formula & symmetry & case & lab value & method & remark & result \\
\hline
Cu3Au-type Pd$_{3}$Sn & - & +1.2% isotropic strain within the (001) plane & - & r2SCAN meta-GGA & - & lowest optical phonon at the zone centre (negative if imaginary) 96.47 cm⁻¹ \\
Sr6GeO8 & Fm-3m & - & - & DFT (PBEsol) & - & elastic constant C44 52.85 GPa; Poisson's ratio (Hill average) 0.251; longitudinal speed of sound in a polycrystal 5.958 km/s; transverse speed of sound in a polycrystal 3.433 km/s; elastic Debye temperature 445.9 K \\
Pd & - & +0.8% axial strain in the [111] direction & unstrained Pd (Fm-3m): resistivity 10.73 μΩ cm (polycrystal, 298 K) & r2SCAN meta-GGA & - & phonon-limited resistivity at 300 K 9.6 μΩ cm \\
Al4PAs3 & R3m & at 6 GPa & - & HSE06 hybrid DFT & - & computed band gap 1.94 eV \\
Ga$_{2}$PSb & P3m1 & -1% axial strain in the [1$\bar{1}$00] direction & - & DFT (PBEsol) & - & density of states within about 0.2 eV of the Fermi level 0.056 states/eV per atom; energy relative to the unstrained cell 0.737 meV/atom; uniaxial stress, positive in tension -0.967 GPa \\
Ti$_{3}$MoC$_{4}$ & R$\bar{3}$m & - & - & DFT (PBEsol) & - & bulk modulus 292 GPa \\
BaMg$_{2}$ZnGa & I4mm & - & - & AM05 & - & formation energy -0.21 eV/atom \\
MgCN$_{2}$ & I$\bar{4}$m2 & - & - & M06-SX & - & computed smallest direct gap 5.378 eV \\
Cd$_{3}$ZnO$_{4}$ & P$\bar{4}$3m & +1% (110) biaxial strain, out-of-plane dimension fixed & - & r2SCAN meta-GGA & - & lowest optical phonon at the zone centre (negative if imaginary) 78.05 cm⁻¹ \\
ZrTi$_{2}$B$_{6}$ & R$\bar{3}$m & - & - & r2SCAN meta-GGA & - & lowest optical phonon at the zone centre (negative if imaginary) 283.7 cm⁻¹ \\
MgCaO$_{2}$ & R3m & P = 4 GPa & - & AM05 & - & static dielectric constant 6.7 \\
Mg2LaYZn4In2 & C222 & - & - & r2SCAN+SOC & - & volume 21.6 Å³/atom \\
Li$_{5}$PS & P4/mmm & -0.8% axial strain in the [001] direction & - & vdW-DF-cx & - & volume 14.2 Å³/atom \\
NaLa2TaO6 & P21/c & - & - & BEEF-vdW & - & computed smallest direct gap 3.974 eV \\
AgCuGa$_{4}$ & P4/mmm & - & - & r2SCAN+D3(BJ) & - & formation energy -0.01 eV/atom \\
PtPb$_{2}$ & Fm$\bar{3}$m & - & - & optB86b-vdW & - & volume 25.9 Å³/atom \\
TaVN2 & P321 & - & - & HSEsol+SOC & - & volume 10.0 Å³/atom \\
Zr$_{4}$PbGe & Imma & - & - & PET-OMat-S (machine-learned potential) & - & shear modulus (Hill average) 28.93 GPa; Young's modulus (Hill average) 79.43 GPa; Poisson's ratio (Hill average) 0.373; longitudinal speed of sound in a polycrystal 4.200 km/s; transverse speed of sound in a polycrystal 1.893 km/s; elastic Debye temperature 226.5 K \\
B19 MoRh & - & - & - & HSE06 hybrid DFT & - & density of states within about 0.2 eV of the Fermi level 0.607 states/eV per atom; mean Fermi velocity 6.324 10⁵ m/s \\
MnAlO$_{3}$ & R$\bar{3}$ & - & - & DFT (PBEsol) & not the ground state & net magnetic moment 0.80 μB/atom \\
wurtzite GaN & P63mc & -1.2% uniaxial strain along [1-100] & unstrained GaN (P63mc): band gap 3.5 eV (bulk) & N12-SX & - & computed band gap 3.43 eV \\
LaAlF$_{6}$ & Fm$\bar{3}$m & - & - & SevenNet-l3i5 (machine-learned potential) & - & bulk modulus 80 GPa \\
Ba$_{2}$CaO$_{3}$ & C2/c & - & - & r2SCAN+D3(BJ) & - & mean electronic relative permittivity 3.708; long-wavelength refractive index (mean over directions) 1.925 \\
HfV$_{3}$S$_{3}$Se$_{5}$ & P3m1 & lattice fixed to that of HfSn$_{3}$S$_{3}$Se$_{5}$ & - & r2SCAN+D3(BJ) & - & net magnetic moment 0.27 μB/atom \\
Rh7Sn & Fm-3m & - & - & HSE12s & doubtful & density of states within about 0.2 eV of the Fermi level 0.883 states/eV per atom \\
CaAuAg & Imma & - & - & r2SCAN meta-GGA & - & density of states within about 0.2 eV of the Fermi level 0.551 states/eV per atom; Drude plasma energy (mean over directions) 5.258 eV; resistivity times mean free path, ρλ (mean over directions) 12.61 10⁻¹⁶ Ω m² \\
MgGeO$_{2}$ & P6$_{3}$mc & - & - & DFT-LDA & - & formation energy -1.92 eV/atom \\
CdZn3Se4 & Pm & on the lattice of MgZn3Se4 & CdZn3Se4 (alloy, F-43m): band gap 2.46 eV (film, 15 K, photoluminescence) & GW (G0W0 from HSE06) & - & computed band gap 2.61 eV \\
MoC & Cmcm & - & - & r2SCAN+SOC & - & density of states within about 0.2 eV of the Fermi level 0.482 states/eV per atom; mean Fermi velocity 6.050 10⁵ m/s \\
K$_{2}$Na$_{2}$PbO$_{4}$ & C2/m & - & - & HSE06 hybrid DFT & without LO-TO splitting & highest zone-center phonon frequency 484 cm-1 \\
LuTi$_{2}$Al$_{3}$Ga & Fmm2 & - & - & OFR2 & - & density of states within about 0.4 eV of the Fermi level 0.839 states/eV per atom; energy of mixing from LuTi2Ga4 and LuTi2Al4 in the I4/mmm structure -2.613 meV/atom \\
CsLi$_{2}$Au$_{3}$Br$_{6}$ & C2/m & - & - & r2SCAN meta-GGA & - & mean electron effective mass 0.36 m_e \\